DFT results

RPBE predicts that lead molybdenum sulfide Chevrel phase (compare: mixture) has a volume in RPBE of 20.03 Å³ per atom, a formation energy in RPBE of -0.612 eV per atom and a largest moment on an atom in RPBE of 0.00 μB. As measured, it has a volume of 18.63 Å³/atom (diffraction).